DFT results

When TaWRh₄Ni₂ [P1, triclinic] is calculated with PBEsol, the formation energy from the elements is -0.38 eV atom⁻¹.

We ran HISS+SOC on Ca₂Pt₂Zn [Immm, orthorhombic] and found that its electronic DOS in a window of about ±0.2 eV centered on the Fermi energy is 0.297 states/eV per atom.

We ran r2SCAN on ordered Ba₀.₅Sr₀.₅O₂ [C2/m, monoclinic] (at p = 12 GPa) and found that its optical absorption threshold at 10 per micron is 6.942 eV, its optical reflectivity at a wavelength of 589 nm is 9.931 %, its n(589 nm) is 1.920, its k at 589 nm is 0.000, its n(193 nm) is 2.302 and its k at 193 nm is 0.015.

When CsInTe₂ [Ama2, orthorhombic] is calculated with PBEsol (remark: without LO-TO splitting), the highest Γ-point phonon frequency is 196 1/cm.

When TlInF₆ [R3̄, rhombohedral] is calculated with r2SCAN, the G_Hill is 17.58 GPa, the Hill-averaged Young's modulus is 43.25 GPa, the single-crystal elastic constant C11 is 40.48 GPa, the single-crystal elastic constant C12 is 6.51 GPa and the single-crystal elastic constant C13 is 28.25 GPa.

When N2 (Pa-3) is measured, the optical gap is 8.5 eV (film, 6 K, VUV absorption). When alpha-nitrogen [Pa3̄, cubic] is calculated with HSE06+D3 (remark: doubtful: the pseudopotential, basis or grid may have caused an error), the theoretical E_g (direct) is 9.608 eV and the harmonic mean of the directional hole effective masses is 9.106 m₀.

We ran PBEsol+DMFT on BaRh2O6 [P-31m] and found that its max. long-lived d moment (PM state) is 0.168 μB, its maximum equal-time d-shell moment is 1.470 μB and its quasiparticle mass renormalization is 1.140.

We ran r2SCAN on Li₂PbGeS₃Se [Cmc2₁, orthorhombic] (Cm chemical order, 39% hetero-pairs) (remark: doubtful) and found that its harmonic mean of the directional hole effective masses is 0.694 m₀.

When Nb₃SnC [Cmcm, orthorhombic] ((100)-plane biaxial strain: +3%) is calculated with PET-OMat-S (machine-learned potential), the atomic volume is 16.8 Å^3/atom.

When Mg₂ZnBN₃ [P6₃/mmc, hexagonal] ((0001)-plane biaxial strain: -2.25%) is calculated with PBEsol, the atomic volume is 11.7 Å^3/atom.

We ran PBEsol on ordered Hf₀.₂Zr₀.₈Zn [P4/mmm, tetragonal] (remark: without LO-TO splitting) and found that its highest Γ-point phonon frequency is 200 1/cm.

When CaBe2Ge2-type YIr₂Si₂ is calculated with revTPSS, the electronic DOS in a window of about ±0.2 eV centered on the Fermi energy is 0.502 states/eV per atom.

When Sc2Sb2Se3Te3 [Imm2] is calculated with OFR2 (remark: doubtful: it includes the strain energy of another functional's geometry), the formation energy from the elements is -0.63 eV atom⁻¹.

When Si4H8N2S2 [C2/c] is calculated with r2SCAN+rVV10+SOC, the electron band mass is 1.19 m₀.

We ran PBEsol+DMFT on manganese aluminum [P4/mmm, tetragonal] (under uniaxial strain of -2.25% in the [001] direction) and found that its max. long-lived d moment (PM state) is 2.214 μB and its maximum equal-time d-shell moment is 2.727 μB.

When La2Ni4CuSi3 [P-4m2] (-1.5% biaxial strain in the (110) plane) is calculated with MS1, the electronic DOS in a window of about ±0.2 eV centered on the Fermi energy is 0.650 states/eV per atom, the energy difference ΔE with respect to the unstrained lattice is 1.671 meV/atom and the average in-plane normal stress (+ tensile, − compressive) is -1.520 GPa.

When A15 molybdenum is calculated with AM05, the electronic DOS in a window of about ±0.2 eV centered on the Fermi energy is 0.626 states/eV per atom.

Experimentally, unstrained C7H11NO5 (P-1) has a volume of 9.05 Å³/atom (295 K, diffraction). We ran rVV10 on C₇H₁₁NO₅ [P1̄, triclinic] (under uniaxial strain of +2% in the [010] direction) and found that its atomic volume is 8.8 Å^3/atom.

When C₂Cl₄N₃P [Cmcm, orthorhombic] (under uniaxial strain of -2% in the [001] direction) is calculated with HSE06+D3 (remark: doubtful), the electron band mass is 4.02 m₀.

When LiIn₂Te₃I [Cm, monoclinic] is calculated with PBEsol, the formation energy from the elements is -0.54 eV atom⁻¹.

When Na₄HgP₂ [R3̄m, rhombohedral] (under uniaxial strain of +0.75% in the [0001] direction) is calculated with LDA, the electron band mass is 0.20 m₀.

When Nb₄HgC₂As [P6̄m2, hexagonal] is calculated with r2SCAN, the ρ_calc is 9.226 g/cm3, the average nearest-neighbor distance is 2.358 Å, the cell length a is 3.277 Å, the c-axis lattice parameter is 12.99 Å and the ⟨d⟩ from the Hg site to its 6 NNs is 3.035 Å.

When Pd4HgO8 [R-3m] is calculated with SevenNet-l3i5 (machine-learned potential), the atomic volume is 15.4 Å^3/atom.

We ran rVV10 on C₅H₁₀N₂Se₂ [C2/c, monoclinic] (remark: without LO-TO splitting) and found that its highest Γ-point phonon frequency is 3056 1/cm.

When Zr₂CrWTa₄C₈ [P1̄, triclinic] is calculated with r2SCAN, the maximum distance from Ta to its first-shell neighbors is 2.300 Å.

We ran r2SCAN on Cd2Zn2STe3 [R3m] (on the lattice of Mg2Zn2STe3) and found that its incompressibility is 53 GPa.

When Cs4Rb4ZnHgBi4 [C2/m] (at 1 GPa) is calculated with HSE06, the atomic volume is 50.6 Å^3/atom.

When RaVF₆ [R3̄m, rhombohedral] is calculated with PBEsol, the formation energy from the elements is -3.30 eV atom⁻¹.

When NbRu₅CuAl₅ [I4̄m2, tetragonal] is calculated with HSEsol+SOC, the atomic volume is 13.3 Å^3/atom.

We ran PBEsol+DMFT on TiFe3Al2 [P4/mmm] and found that its max. long-lived d moment (PM state) is 0.813 μB, its maximum equal-time d-shell moment is 1.809 μB and its quasiparticle mass renormalization is 1.720.

We ran r2SCAN on Y₆PdIn₂ [P6̄2m, hexagonal] and found that its electronic DOS in a window of about ±0.2 eV centered on the Fermi energy is 1.373 states/eV per atom.

We ran HSE06 on Ba2Cu6In [P-3m1] and found that its formation energy from the elements is 0.03 eV atom⁻¹.